PbSnSe2 (Pmm2) | r²SCAN | calculated band gap 0.00 eV
Bi4Ti3O12 (bismuth titanate) (C2/m, no. 12), at 4 GPa | optB88-vdW | calculated band gap 1.83 eV; vs measured: Bi4Ti3O12 (phase not stated) at ambient pressure: band gap = 3.1 eV
Ta3SeI7 (P6_3mc, no. 186), at 2 GPa | B3LYP | calculated band gap 1.71 eV
TiNbMo2 (Imm2, no. 44), -1.6% uniaxial strain along [100] | SCAN | calculated band gap 0.00 eV
K2AgCrF6 (Fm-3m, no. 225) | GGA-PBE | calculated band gap 1.73 eV
GeC7 (P-43m, no. 215), +1% biaxial strain in the (001) plane, other dimensions held | HSEsol | calculated band gap 3.13 eV
Sr4AuInN2 (Amm2, no. 38), +3.6% uniaxial strain along [100], other dimensions held | GGA-PBE | calculated band gap 0.00 eV
PbO (lead(II) oxide), sheet, on the lattice of SnO | PW91 | calculated band gap 3.27 eV
Pb2HgSn2Te5 (P4mm, no. 99), at 2 GPa | GGA-PBEsol | calculated band gap 0.00 eV
SiC (silicon carbide) (P6_3/mmc, no. 194) | r2SCAN+rVV10 | calculated band gap 0.00 eV; vs measured: SiC (6H): band gap = 3.0 eV (indirect, approximate)
rammelsbergite (NiAs2) (Pnnm), +3.6% uniaxial strain along [010], other dimensions held | LDA | calculated band gap 0.00 eV; vs measured: unstrained NiAs2 (β, rammelsbergite, marcasite type, Pnnm): band gap = 0.05 eV (ceramic, thermal gap, approximate, from data at 400-500 K, resistivity vs temperature)
SnGeTe2 (Cm, no. 8), +3.6% shear strain between [001] and [010] | GGA-PBEsol | calculated band gap 0.00 eV
CaCd2As2 (P-3m1), -1.5% biaxial strain in the (0001) plane | GW (G₀W₀@PBE) | calculated band gap 0.64 eV
In2TaNbP4I4, sheet | HSE06@PBE | calculated band gap 0.83 eV
M'-type lutetium tantalate, at 5 GPa | TPSS | calculated band gap 4.14 eV
monoclinic hafnium oxide, -1% uniaxial strain along [010] | HSE06@PBE | calculated band gap 5.85 eV; vs measured: unstrained HfO2 (P21/c): band gap = 5.9 eV
Cu2InGaO4 (C2/m), +2% uniaxial strain along [001] | r²SCAN | calculated band gap 0.79 eV
HfTiN2 (P4/mmm), -0.5% biaxial strain in the (100) plane | GGA-PBE | calculated band gap 0.00 eV
SnGe3Si12 (R3m, no. 160) | GFN1-xTB (tight binding) | calculated band gap 0.00 eV
HfGeO4 (hafnium germanate) (P-4m2, no. 115) | PBE0 | calculated band gap 3.15 eV
Ag2SnCSiO7 (P21/m) | HSE06@PBE | calculated band gap 3.44 eV
gamma-CuBr (F-43m), started as zinc blende | PBE0 | calculated band gap 2.37 eV; vs measured: band gap = 2.98 eV (zincblende)
GaB5N3P3 (P3m1, no. 156), at 1.5 GPa | LDA | calculated band gap 0.00 eV
K2SrSnBr6 (P4/m, no. 83), at 4 GPa | HSE06@PBE | calculated band gap 1.96 eV
ScCu2AlO4 (C2/m) | GGA-PBE | calculated band gap 2.01 eV
CdPbO2, sheet, -1% biaxial strain in its plane | HSE03 | calculated band gap 2.22 eV
LiNbO3-type zinc metagermanate (R3c, no. 161), +2% biaxial strain in the (0001) plane | GGA-PBEsol | calculated band gap 1.43 eV
CuPtAsI (P3m1, no. 156) | GGA-PBEsol | calculated band gap 0.00 eV
PdCoNi6 (R-3m, no. 166), at 20 GPa | vdW-DF-C09 | calculated band gap 0.00 eV
CoNiSi4 (R-3m, no. 166), -2% biaxial strain in the (0001) plane | SCAN | calculated band gap 0.00 eV
TaNbO5 (P2/m, no. 10) | HSE | calculated band gap 3.15 eV
YInGa2O6 (Cm) | HSE06@PBE | calculated band gap 3.48 eV